DFT results

When MoNb2TiN4 [P3m1] is calculated with DFT-r2SCAN, the lattice constant a is 2.907 Å, the unit cell dimension c is 11.33 Å, the density ρ is 7.722 g/cc, the average distance from each atom to its closest neighbor is 2.178 Å, the minimum distance from Ti to its nearest neighbors is 2.152 Å and the longest Ti–neighbour distance in the first coordination sphere is 2.168 Å.
When Ga7AlN8 [Cm] (-1% uniaxial strain along [010]) is calculated with DFT-PBE, the lattice constant a is 10.46 Å, the lattice parameter b is 6.349 Å, the unit cell dimension c is 5.571 Å, the density ρ is 5.631 g/cc, the average distance from each atom to its closest neighbor is 1.942 Å and the minimum distance from N to its nearest neighbors is 1.905 Å.
We ran DFT-PBEsol on PtTiCa2O6 [C2/m] and found that its lattice constant a is 9.886 Å, its lattice parameter b is 3.055 Å, its unit cell dimension c is 7.348 Å, its density ρ is 6.273 g/cc, its average distance from each atom to its closest neighbor is 2.047 Å and its ∠(a, c) of the conventional cell is 90.93 deg.
When AlGa2PAs2 [Pm] (-1% equibiaxial strain in (001)) is calculated with DFT-PBEsol, the lattice constant a is 6.781 Å, the lattice parameter b is 3.920 Å, the unit cell dimension c is 9.738 Å, the density ρ is 4.455 g/cc, the average distance from each atom to its closest neighbor is 2.393 Å and the minimum distance from Al to its nearest neighbors is 2.385 Å.
We ran DFT-PBE on D023 MnPd3 [I4/mmm] (no spin) and found that its lattice constant a is 3.837 Å, its unit cell dimension c is 15.42 Å, its density ρ is 10.95 g/cc and its average distance from each atom to its closest neighbor is 2.703 Å. Experiment gives MnPd3 (I4/mmm) a = 3.913, c = 15.496 Å (diffraction).
We ran DFT-PBEsol on TiNiLi2S4 [P2/m] (+1% uniaxial deformation along [001]) and found that its lattice constant a is 5.934 Å, its lattice parameter b is 3.358 Å, its unit cell dimension c is 6.136 Å, its density ρ is 3.386 g/cc, its average distance from each atom to its closest neighbor is 2.365 Å and its minimum distance from Li to its nearest neighbors is 2.490 Å.
When ZrGeHf2O8 [P3] (at 8 GPa) is calculated with DFT-r2SCAN, the lattice constant a is 5.064 Å, the unit cell dimension c is 10.41 Å, the density ρ is 4.662 g/cc, the average distance from each atom to its closest neighbor is 1.831 Å and the mean bond length between the Hf site and its 4 nearest neighbours is 1.914 Å.
When Cd3B2Sn3C2 [P-6m2] is calculated with DFT-PBE, the lattice constant a is 3.870 Å, the unit cell dimension c is 14.15 Å, the density ρ is 6.684 g/cc, the average distance from each atom to its closest neighbor is 2.340 Å, the minimum distance from C to its nearest neighbors is 2.235 Å and the longest C–neighbour distance in the first coordination sphere is 2.518 Å.
When WHfO5 [Pmn21] (+1% equibiaxial strain in (010)) is calculated with DFT-PBE, the lattice constant a is 3.899 Å, the lattice parameter b is 3.927 Å, the unit cell dimension c is 13.48 Å, the density ρ is 7.116 g/cc, the average distance from each atom to its closest neighbor is 1.909 Å and the minimum distance from Hf to its nearest neighbors is 1.980 Å.
We ran DFT-PBEsol on TiCuPt2 [P4/mmm] (at 16 GPa) and found that its lattice constant a is 3.841 Å, its unit cell dimension c is 3.591 Å, its density ρ is 15.72 g/cc, its average distance from each atom to its closest neighbor is 2.629 Å and its mean bond length between the Pt site and its 12 nearest neighbours is 2.658 Å.
When ZnSn3O4 [Pmm2] is calculated with PBE+D3(BJ), the lattice constant a is 3.814 Å, the lattice parameter b is 7.766 Å, the unit cell dimension c is 4.687 Å, the density ρ is 5.807 g/cc, the average distance from each atom to its closest neighbor is 2.122 Å and the minimum distance from O to its nearest neighbors is 1.996 Å.
When cubic Laves phase BiAu2 (at 1 GPa) is calculated with DFT-PBE, the lattice constant a is 8.056 Å, the density ρ is 15.32 g/cc, the average distance from each atom to its closest neighbor is 3.012 Å, the minimum distance from Bi to its nearest neighbors is 3.340 Å, the longest Bi–neighbour distance in the first coordination sphere is 3.488 Å and the volume strain ε_V is -0.954 %. In the lab, BiAu2 (C15 (Cu2Mg type), Fd-3m) at ambient pressure shows a = 7.96 Å (diffraction). In the lab, BiAu2 (maldonite, Fd-3m) at ambient pressure shows a density of 15.46 g/cm³.
When RhCo [R-3m] is calculated with DFT-PBE, the lattice constant a is 2.642 Å, the unit cell dimension c is 12.71 Å, the density ρ is 10.50 g/cc and the average distance from each atom to its closest neighbor is 2.610 Å.
We ran DFT-PBE on La3Ti2AlO9 [P-3m1] and found that its lattice constant a is 5.528 Å, its unit cell dimension c is 6.781 Å, its density ρ is 6.324 g/cc, its average distance from each atom to its closest neighbor is 2.085 Å, its minimum distance from Al to its nearest neighbors is 1.899 Å and its longest Al–neighbour distance in the first coordination sphere is 1.899 Å.
We ran PBE+D3(BJ) on InS [P-6m2] (+1.5% biaxial strain in the (0001) plane) and found that its lattice constant a is 3.929 Å, its unit cell dimension c is 15.81 Å, its density ρ is 4.615 g/cc, its average distance from each atom to its closest neighbor is 2.542 Å, its minimum distance from In to its nearest neighbors is 2.542 Å and its longest In–neighbour distance in the first coordination sphere is 2.789 Å. Experiment gives unstrained InS (orthorhombic, Pnnm) a density of 5.2 g/cm³ (298 K).
When VNb2KO7 [Pmc21] is calculated with PBE+U, the lattice constant a is 10.84 Å, the lattice parameter b is 5.216 Å and the unit cell dimension c is 5.381 Å.
When ordered W0.5Mo0.5N [P63/mmc] is calculated with DFT-PBE, the lattice constant a is 2.857 Å, the unit cell dimension c is 11.54 Å, the density ρ is 12.54 g/cc and the average distance from each atom to its closest neighbor is 2.179 Å.
We ran PBE+D3(BJ) on Al2GaB3N6 [Cm] (+0.75% uniaxial deformation along [010]) and found that its lattice constant a is 10.99 Å, its lattice parameter b is 2.727 Å, its unit cell dimension c is 8.488 Å, its density ρ is 3.717 g/cc, its average distance from each atom to its closest neighbor is 1.613 Å and its minimum distance from B to its nearest neighbors is 1.447 Å.
We ran DFT-PBEsol on In4Al2N5P [Cm] (+1.2% biaxial strain in the (001) plane) and found that its lattice constant a is 18.53 Å, its lattice parameter b is 3.452 Å, its unit cell dimension c is 5.729 Å, its density ρ is 5.570 g/cc, its average distance from each atom to its closest neighbor is 2.081 Å and its minimum distance from In to its nearest neighbors is 2.118 Å.
When HgK2O2 [I4/mmm] is calculated with DFT-PBE, the lattice constant a is 3.997 Å, the unit cell dimension c is 14.14 Å, the density ρ is 4.568 g/cc and the average distance from each atom to its closest neighbor is 2.273 Å. As measured, it has a = 3.92, c = 13.974 Å (diffraction).
When NbWGeSi3 [Amm2] (+1.2% biaxial strain in the (100) plane) is calculated with DFT-PBEsol, the lattice constant a is 4.593 Å, the lattice parameter b is 4.659 Å, the unit cell dimension c is 8.171 Å, the density ρ is 8.236 g/cc, the average distance from each atom to its closest neighbor is 2.659 Å and the minimum distance from Nb to its nearest neighbors is 2.654 Å.
When Al2Ga2B3As7 [I-4m2] (at 5 GPa) is calculated with DFT-PBEsol, the lattice constant a is 3.634 Å, the unit cell dimension c is 37.53 Å, the density ρ is 5.028 g/cc, the average distance from each atom to its closest neighbor is 2.211 Å, the minimum distance from Al to its nearest neighbors is 2.359 Å and the longest Al–neighbour distance in the first coordination sphere is 2.379 Å.
We ran DFT-PBE on B3 ZnO and found that its lattice constant a is 4.619 Å, its density ρ is 5.486 g/cc, its average distance from each atom to its closest neighbor is 2.000 Å, its minimum distance from O to its nearest neighbors is 2.000 Å and its longest O–neighbour distance in the first coordination sphere is 2.000 Å. Measurements on ZnO (F-43m) find a = 4.463 Å (zinc blende). Measurements on ZnO (hexagonal, P63mc) find a density of 5606 kg/m³ (293 K).
We ran rev-vdW-DF2 on Ge4SSe2Te [Pm] (-3% uniaxial strain along [010]) and found that its lattice constant a is 4.584 Å, its lattice parameter b is 3.805 Å, its unit cell dimension c is 11.09 Å, its density ρ is 5.222 g/cc, its average distance from each atom to its closest neighbor is 2.551 Å and its minimum distance from Se to its nearest neighbors is 2.584 Å.